{"compound": "Cu4In4Se7S", "space_group": "Imm2", "system": "-3.6% uniaxial strain along [010]", "method": "DFT (PBEsol)", "energy relative to the unstrained cell [meV/atom]": 6.888, "uniaxial stress, positive in tension [GPa]": -2.506}
{"compound": "BaPdSn2", "space_group": "Cmcm", "method": "PET-MAD-S 1.6 (machine-learned potential)", "bulk modulus [GPa]": 50}
{"compound": "C8H12N4", "space_group": "P-1", "system": "at 2 GPa", "method": "rVV10", "calculated band gap [eV]": 2.77}
{"compound": "CoPd", "space_group": "Pmma", "system": "+1.5% biaxial strain in the (001) plane", "method": "DFT (LDA)", "volume [Å³ per atom]": 12.5}
{"compound": "carbon diselenide", "space_group": "P4_2/mnm", "system": "at 4 GPa", "method": "rVV10", "lowest optical phonon at the zone centre (negative if imaginary) [cm⁻¹]": 57.21}
{"compound": "Li3ScAs2", "space_group": "P-3m1", "method": "SevenNet-l3i5 (machine-learned potential)", "shear modulus (Hill average) [GPa]": 32.94, "Young's modulus (Hill average) [GPa]": 82.77, "elastic constant C11 [GPa]": 110.6, "elastic constant C12 [GPa]": 36.05, "elastic constant C13 [GPa]": 31.51, "elastic constant C33 [GPa]": 92.83}
{"compound": "HfRuBr6", "space_group": "P-31m", "method": "DFT (LDA)", "calculated band gap [eV]": 1.23}
{"compound": "Pb2SnTiO6", "space_group": "Fm-3m", "system": "+2.25% biaxial strain in the (001) plane", "method": "SevenNet-l3i5 (machine-learned potential)", "volume [Å³ per atom]": 13.7}
{"compound": "Ga6TeSe2S3", "space_group": "P3m1", "method": "PET-OMat-S+D3(BJ) (machine-learned potential)", "lowest optical phonon at the zone centre (negative if imaginary) [cm⁻¹]": 15.79}
{"compound": "tetramanganese nitride", "space_group": "Pm-3m", "system": "-1.5% biaxial strain in the (110) plane", "method": "SevenNet-l3i5 (machine-learned potential)", "energy relative to the unstrained cell [meV/atom]": 3.843, "mean in-plane stress, positive in tension [GPa]": -4.216}
{"compound": "Ta4VW5", "space_group": "P4/mmm", "method": "DFT (PBEsol)", "lowest optical phonon at the zone centre (negative if imaginary) [cm⁻¹]": 38.58}
{"compound": "TiIrCo4", "space_group": "F-43m", "method": "PET-OMat-S (machine-learned potential)", "volume [Å³ per atom]": 12.2}
{"compound": "Mn5Ga2Sn", "space_group": "I-4m2", "method": "PBEsol+DMFT", "remark": "not the ground state", "largest lasting moment of a d shell in the paramagnet [μB]": 2.896, "largest instantaneous moment of a d shell [μB]": 3.215}
{"compound": "CuCr2Te4", "space_group": "Fd-3m", "system": "spins parallel", "method": "hybrid DFT (HSE06)", "largest spin moment on one atom [μB]": 3.223, "observed": "CuCr2Te4 (spinel, Fd-3m): ordered moment 3.1118 μB (for Cr, 4.2 K, B site)"}
{"compound": "ZrSnSe2S2", "space_group": "P-4", "method": "rSCAN", "hole mass (harmonic mean over directions) [m_e]": 1.520}
{"compound": "Cu4Ag2Al9", "space_group": "C2/m", "system": "+1.5% uniaxial strain along [010]", "method": "DFT (PBEsol)", "density of states within about 0.4 eV of the Fermi level [states/eV per atom]": 0.324, "energy relative to the unstrained cell [meV/atom]": 1.243, "uniaxial stress, positive in tension [GPa]": 1.444}
{"compound": "Pd9AgBi2", "space_group": "P4/mmm", "system": "at 4 GPa", "method": "hybrid DFT (HSE06)", "calculated band gap [eV]": 0.00}
{"compound": "TiAg2Al", "space_group": "P4/mmm", "method": "hybrid DFT (HSE06)", "elastic constant C44 [GPa]": 72.22, "largest spin moment on one atom [μB]": 1.128, "Poisson's ratio (Hill average)": 0.322, "longitudinal speed of sound in a polycrystal [km/s]": 4.736, "transverse speed of sound in a polycrystal [km/s]": 2.427, "elastic Debye temperature [K]": 316.0}
{"compound": "elemental nitrogen", "space_group": "Immm", "method": "HSE06+D3", "calculated band gap [eV]": 9.57, "observed": "N2 (Pa-3): optical gap 8.5 eV (film, 6 K, VUV absorption)"}
{"compound": "TiCu4Cd", "space_group": "F-43m", "method": "DFT (LDA)", "formation energy [eV per atom]": -0.08}
{"compound": "Ba2Ti2O5", "space_group": "Pmmm", "method": "MACE-MPA-0 (machine-learned potential)", "remark": "without LO-TO splitting", "highest zone-center phonon [cm⁻¹]": 467}
{"compound": "LaYSbBi", "space_group": "R3m", "method": "optB88-vdW", "volume [Å³ per atom]": 33.5}
{"compound": "HfScIr2", "space_group": "P4_2/mmc", "method": "DFT (LDA)", "density of states within about 0.4 eV of the Fermi level [states/eV per atom]": 0.701}
{"compound": "Pb3MgSe4", "space_group": "R-3m", "system": "+0.75% uniaxial strain along [1-100]", "method": "hybrid DFT (HSE06)", "calculated band gap [eV]": 0.78}
{"compound": "In3GaSb4", "space_group": "I-42m", "method": "DFT (r2SCAN)", "volume [Å³ per atom]": 33.5}
{"compound": "Mg2CdZnTe4", "space_group": "Cm", "method": "DFT (r2SCAN)", "hole mass (harmonic mean over directions) [m_e]": 0.449}
{"compound": "InCo2AsP", "space_group": "Fmm2", "system": "on the lattice of MgCo2AsP", "method": "hybrid DFT (HSE06)", "calculated band gap [eV]": 0.00}
{"compound": "NbRu3O8", "space_group": "C2/m", "system": "at 5 GPa", "method": "DFT (LDA)", "volume [Å³ per atom]": 10.3}
{"compound": "TaZnPd6", "space_group": "P-6m2", "method": "r²SCAN+rVV10", "formation energy [eV per atom]": -0.43}
{"compound": "B-ditantalum pentoxide", "method": "MACE-MPA-0 (machine-learned potential)", "volume [Å³ per atom]": 12.4, "observed": "Ta2O5 (Pmmm): volume 12.73 Å³/atom (diffraction)"}
{"compound": "PbHfSe3", "space_group": "Amm2", "method": "MACE-MPA-0 (machine-learned potential)", "formation energy [eV per atom]": -0.86}
{"compound": "Bi2STe2", "space_group": "Cm", "method": "r²SCAN+D3(BJ)", "density [g/cm³]": 7.411, "mean distance to the nearest neighbour [Å]": 2.814, "lattice constant a [Å]": 15.40, "lattice constant b [Å]": 4.185, "lattice constant c [Å]": 9.838, "β of the conventional cell [°]": 94.68, "observed": "Bi2STe2 (tetradymite, R-3m): density 7.3 g/cm³ (natural mineral)"}